According to DFT-HSE06, NaBaIrH6 [F-43m] has a calculated smallest direct gap of 4.513 eV. At the DFT-HSE06 level, CaRhNiGa2 [I-4m2] shows a volume of 18 Å³ per atom. According to DFT-PBEsol, Ba₂O₆SbTl [#87] (P = 8 GPa) has a lowest optical phonon at the zone centre (negative if imaginary) of 59.88 cm⁻¹. According to MACE-MPA-0 (machine-learned potential), TiMnPb [P63/mmc] (remark: without LO-TO splitting) has a highest zone-center phonon frequency of 188 cm⁻¹. At the PET-OMat-S (machine-learned potential) level, Ag₂AuSn [#123] shows a formation energy of -0.1 eV per atom. According to DFT-r2SCAN, Ag₂RhTi [#139] (P = 4.5 GPa) has a lattice constant a of 3.721 Å, a lattice constant c of 8.803 Å, a density of 9.988 g/cm³, a mean distance to the nearest neighbour of 2.631 Å, a shortest distance from Ag to its first shell of neighbours of 2.631 Å and a longest distance from Ag to its first shell of neighbours of 2.882 Å. According to DFT-r2SCAN, Pt₃Zn [#139] (remark: doubtful) has a Drude plasma energy (along c) of 4.457 eV. According to DFT-r2SCAN, MgSiZr [#187] has a formation energy of -0.3 eV per atom. According to MACE-MPA-0 (machine-learned potential), Au₂Ge₂ScY [#156] has a bulk modulus of 85 GPa. At the rigid-ion Morse (force field) level, LiNbO3-type zinc tin trioxide [#161] (uniaxial strain ε = +1.5% along [0001]) shows an energy relative to the unstrained cell of 1.882 meV/atom and a uniaxial stress, positive in tension of 3.663 GPa. At the LAK level, ScInAl2O6 [P-3m1] shows a calculated smallest direct gap of 4.163 eV. According to DFT-HSE06, AlInO₃ [#194] (remark: without LO-TO splitting) has a highest zone-center phonon frequency of 785 cm⁻¹. At the DFT-HSE06 level, Au₂CdS₂SeSiTe [#8] shows a calculated band gap of 1.0 eV. According to DFT-r2SCAN, MgTiIr2 [Fm-3m] has a volume of 15 Å³ per atom. At the DFT-r2SCAN level, PtBr₂ (platinous bromide) [#14] shows a static dielectric constant of 6. According to DFT-r2SCAN, Bi₂GaSbSnZn [#44] (remark: doubtful) has a density of states within about 0.4 eV of the Fermi level of 0.126 states/eV per atom. According to DFT-PBEsol, AlTi₂W [#123] has a bulk modulus of 154 GPa. At the DFT (LDA) level, KLiNaTe₄V [#82] shows a volume of 31 Å³ per atom. At the PBEsol+D3(BJ) level, Al₂Ga₂N₃Sb [#38] (remark: doubtful: it includes the strain energy of another functional's geometry) shows a formation energy of -0.4 eV per atom. At the HISS+SOC level, BiLaNi [#216] (under +3.6% shear between [001] and [110]) shows a lowest optical phonon at the zone centre (negative if imaginary) of 101.9 cm⁻¹. According to DFT (LDA), GePtO4 [I41md] has a formation energy of -1.5 eV per atom. According to DFT-PBEsol, CdCuTiZn [#47] has a volume of 15 Å³ per atom. In experiments on PdSe2 (layered pentagonal, Pbca), the band gap is 0.5 eV (optical transmission and reflection). At the PBEsol+DMFT level, 1T-palladium diselenide shows a calculated band gap of 0.0 eV. At the DFT-r2SCAN level, AgBHg₂Se₄ [#82] (+0.8% equibiaxial strain in (001)) shows a strain normal to the (001) plane of -1.107 %.